FeNiBe2 in P4/mmm; DFT-r2SCAN; ρ_calc: 6.05 g/cm³; decomposition energy ΔEd (compound minus competing phases): 42 meV per atom; cohesive energy (E_coh): 4.51 eV per atom; N(EF): 0.36 per eV per atom
Cs2ZnCl2F2 in Pnma; r²SCAN+rVV10; computed minimum direct band gap: 5.50 eV
BeCN2 in Pna21; DFT-PBE; ρ_calc: 3.27 g/cm³; cohesive energy (E_coh): 5.90 eV per atom
Ti2Mn3Si in P63/mmc; DFT-r2SCAN; ρ_calc: 5.98 g/cm³
Fe3Ga2Ge3 in P-4n2; DFT (LDA); ρ_calc: 8.58 g/cm³
Mo2Al3Si in C2; DFT-r2SCAN; V/N: 14.6 Å^3/atom
TaCo3 in P63/mmc; DFT-r2SCAN; V/N: 11.8 Å^3/atom; vs lab value: TaCo3 (Pm-3m): volume 12.36 Å³/atom (diffraction)
KAcF4 in P-6; DFT-r2SCAN; total magnetic moment per atom: 0.00 μ_B/atom